Task: estimate the r2SCAN result for tau-manganese aluminum.
Answer: elastic constant C12 16.28 GPa, elastic constant C13 83.17 GPa, elastic constant C33 128.0 GPa, elastic constant C44 124.6 GPa, maximum atom-resolved spin moment 2.872 Bohr magnetons and Poisson's ratio (Voigt–Reuss–Hill average) 0.199
Measurements on MnAl (τ, P4/mmm) find an ordered moment of 1.94 μB (for Mn).

Task: estimate the PBEsol result for CrMn2Pt (Fm-3m, No. 225) (remark: doubtful).
Answer: elastic constant C12 130.0 GPa, elastic constant C44 106.0 GPa, maximum atom-resolved spin moment 3.296 Bohr magnetons and Poisson's ratio (Voigt–Reuss–Hill average) 0.338

Q: What does PBEsol give for CrOF2 (P4/mmm, No. 123) (remark: not the ground state)?
A: The elastic constant C12 is 17.89 GPa, the elastic constant C13 is 33.75 GPa, the elastic constant C44 is 50.87 GPa, the maximum atom-resolved spin moment is 1.980 Bohr magnetons, the Poisson's ratio (Voigt–Reuss–Hill average) is 0.273 and the speed of sound (longitudinal, polycrystalline) is 8.553 km s⁻¹.

Q: What does PBEsol give for Fe2InSi (P4/mmm, No. 123)?
A: The elastic constant C12 is 118.6 GPa, the elastic constant C13 is 104.8 GPa, the elastic constant C33 is 178.7 GPa, the elastic constant C44 is 90.74 GPa, the maximum atom-resolved spin moment is 0.775 Bohr magnetons and the Poisson's ratio (Voigt–Reuss–Hill average) is 0.273.

Q: What does PBEsol give for MnAg3 (Pm-3m, No. 221) (constrained to the MnPt3 lattice)?
A: The elastic constant C12 is 186.2 GPa, the elastic constant C44 is 92.40 GPa, the maximum atom-resolved spin moment is 3.874 Bohr magnetons and the Poisson's ratio (Voigt–Reuss–Hill average) is 0.378.

Task: estimate the LDA result for FeCo2Ni (I-4m2, No. 119).
Answer: elastic constant C12 200.8 GPa, elastic constant C13 205.1 GPa, elastic constant C33 343.5 GPa, elastic constant C44 175.4 GPa, maximum atom-resolved spin moment 2.445 Bohr magnetons and E_MCA (positive: easy axis, negative: easy plane) 0.038 meV atom⁻¹

Task: estimate the PBEsol result for CoNi2Ga (P4/mmm, No. 123).
Answer: elastic constant C12 194.0 GPa, elastic constant C13 174.3 GPa, elastic constant C33 283.7 GPa, elastic constant C44 124.5 GPa, maximum atom-resolved spin moment 1.200 Bohr magnetons and E_MCA (positive: easy axis, negative: easy plane) 0.084 meV atom⁻¹

Task: estimate the PBEsol result for CrCo2Sn (Fm-3m, No. 225).
Answer: elastic constant C12 169.9 GPa, elastic constant C44 121.8 GPa, maximum atom-resolved spin moment 2.216 Bohr magnetons, Poisson's ratio (Voigt–Reuss–Hill average) 0.320, speed of sound (longitudinal, polycrystalline) 5.763 km s⁻¹ and isotropic aggregate VS 2.967 km s⁻¹

Q: What does r2SCAN give for VCrMnGe (F-43m, No. 216) (remark: doubtful)?
A: The elastic constant C12 is 152.0 GPa, the elastic constant C44 is 131.2 GPa, the maximum atom-resolved spin moment is 1.854 Bohr magnetons, the Poisson's ratio (Voigt–Reuss–Hill average) is 0.288, the speed of sound (longitudinal, polycrystalline) is 6.383 km s⁻¹ and the isotropic aggregate VS is 3.483 km s⁻¹.

Q: What does PBEsol give for AlB2-type manganese diboride (remark: not the ground state)?
A: The elastic constant C12 is 178.1 GPa, the elastic constant C13 is 139.9 GPa, the elastic constant C33 is 423.1 GPa, the elastic constant C44 is 151.8 GPa, the maximum atom-resolved spin moment is 1.720 Bohr magnetons and the Poisson's ratio (Voigt–Reuss–Hill average) is 0.231.
In the lab, MnB2 (P6/mmm) shows an ordered moment of 2.6 μB (powder, for Mn, neutron diffraction).

Q: What does PBEsol give for VRuCoAl (P4mm)?
A: The elastic constant C12 is 177.5 GPa, the elastic constant C13 is 154.0 GPa, the elastic constant C33 is 361.6 GPa, the elastic constant C44 is 115.3 GPa, the maximum atom-resolved spin moment is 0.665 Bohr magnetons and the Poisson's ratio (Voigt–Reuss–Hill average) is 0.289.

Q: What does PBEsol give for NbMnNi2 (I4/mmm, No. 139)?
A: The elastic constant C12 is 191.0 GPa, the elastic constant C13 is 157.6 GPa, the elastic constant C33 is 342.0 GPa, the elastic constant C44 is 131.0 GPa, the maximum atom-resolved spin moment is 2.071 Bohr magnetons and the Poisson's ratio (Voigt–Reuss–Hill average) is 0.305.

Q: What does PBEsol give for Sc2MnAuC (P4/mmm, No. 123) (remark: not the ground state)?
A: The elastic constant C12 is 4.34 GPa, the elastic constant C13 is 3.79 GPa, the elastic constant C33 is 223.4 GPa, the elastic constant C44 is 58.24 GPa, the Poisson's ratio (Voigt–Reuss–Hill average) is 0.150 and the speed of sound (longitudinal, polycrystalline) is 4.756 km s⁻¹.

Task: estimate the PBEsol result for MnPt2Sb (I4/mmm, No. 139).
Answer: elastic constant C12 136.7 GPa, elastic constant C13 154.5 GPa, elastic constant C33 242.1 GPa, elastic constant C44 29.21 GPa, maximum atom-resolved spin moment 3.634 Bohr magnetons and E_MCA (positive: easy axis, negative: easy plane) -0.312 meV atom⁻¹

Task: estimate the PBEsol result for cobalt trifluoride (CoF3) (Pm-3m, No. 221).
Answer: elastic constant C12 22.32 GPa, elastic constant C44 30.24 GPa, maximum atom-resolved spin moment 2.515 Bohr magnetons, Poisson's ratio (Voigt–Reuss–Hill average) 0.262, speed of sound (longitudinal, polycrystalline) 6.495 km s⁻¹ and isotropic aggregate VS 3.686 km s⁻¹
In experiments on CoF3 (R-3c), the ordered moment is 4.4 μB (for Co, 4.2 K).

Q: What does PBEsol give for LiSmS2 (R-3m, No. 166)?
A: The elastic constant C12 is 33.35 GPa, the elastic constant C13 is 27.36 GPa, the elastic constant C33 is 61.38 GPa, the elastic constant C44 is 20.94 GPa, the maximum atom-resolved spin moment is 5.215 Bohr magnetons and the Poisson's ratio (Voigt–Reuss–Hill average) is 0.273.